Calculated properties

At the r2SCAN+SOC level, Sc<sub>3</sub>Zr(110) (space group P4/mmm, No. 123) (t<sub>film</sub> = 11.3 Å) shows an average DOS within approximately ±0.2 eV of the Fermi level of 1.696 states/eV per atom.
At the r2SCAN level, BaCuBi (space group P6<sub>3</sub>/mmc, No. 194) shows a cell length a of 4.721 Å and a length of lattice vector c of 9.605 Å. Measurements on it find a = 4.726, c = 9.438 Å (diffraction).
At the GAM level, neutral P<sub>In</sub> (next to 1 P and 4 Sb) in ordered InP<sub>0.5</sub>Sb<sub>0.5</sub> (space group P-1, No. 2) (36-atom supercell, elemental reference states) (remark: doubtful: it includes the strain energy of another functional's geometry) shows a formation enthalpy of -0.05 eV.
At the evGW0@r2SCAN level, Se<sub>O</sub> (2-fold site) in CoVO<sub>4</sub> (space group Cmcm, No. 63) (sublattice concentration 1/24) shows a calculated largest eigenvalue gap in the neighborhood of the Fermi level of 1.976 eV and a calculated gap between the highest occupied and lowest unoccupied levels of 1.976 eV.
According to r2SCAN+D3(BJ), RhPdAs (space group P-62m, No. 189) has a mean atomic volume of 14.6 Å^3/atom.
According to PBEsol+DMFT, ordered Zr<sub>0.5</sub>Ti<sub>0.5</sub>CoNi<sub>6</sub> (space group I4/mmm, No. 139) has a calculated electronic band gap of 0.00 eV.
At the HSE06 level, Sn substituting for Si in akimotoite (MgSiO3) (space group R-3) (1 in 14) (remark: doubtful: the cell isn't fully relaxed) shows a calculated largest eigenvalue gap in the neighborhood of the Fermi level of 7.370 eV and a calculated gap between the highest occupied and lowest unoccupied levels of 7.370 eV. In experiments on undoped MgSiO3 (enstatite, Pbca), the band gap is 8.8 eV (300 K, normal-incidence specular reflectance).
According to MS-B86bl, Sr2Ca2MgZn3 (space group Fmmm) (remark: doubtful: it includes the strain energy of another functional's geometry) has an energy relative to the composition-weighted average of Sr<sub>4</sub>MgZn<sub>3</sub> and Ca<sub>4</sub>MgZn<sub>3</sub> in their I4/mmm forms of 8.859 meV atom⁻¹.
According to HISS, Te<sub>Se</sub> (site 5 of 5) in MgZn<sub>5</sub>SSe<sub>5</sub> (space group Pm, No. 6) (sublattice concentration 1/10) has a calculated largest eigenvalue gap in the neighborhood of the Fermi level of 2.785 eV and a calculated gap between the highest occupied and lowest unoccupied levels of 2.785 eV.
At the sX-LDA level, AcAt<sub>3</sub> (space group P6<sub>3</sub>/m, No. 176) shows a calculated E<sub>g</sub>^dir of 3.120 eV and a reciprocal of the direction-averaged inverse hole effective mass of 0.611 m_0.
According to PBEsol, Zn<sub>Ga</sub> in Mg<sub>2</sub>Ir<sub>5</sub>GaB<sub>2</sub> (space group P4/mbm, No. 127) (sublattice concentration 1/4) has an average DOS within approximately ±0.4 eV of the Fermi level of 0.328 states/eV per atom.
According to mTASK, neutral Al<sub>As</sub> (site 2 of 3) in GaAl<sub>5</sub>PAs<sub>5</sub> (space group R3, No. 146) (supercell of 24 atoms) has a calculated largest eigenvalue gap in the neighborhood of the Fermi level of 1.375 eV and a calculated gap between the highest occupied and lowest unoccupied levels of 0.000 eV.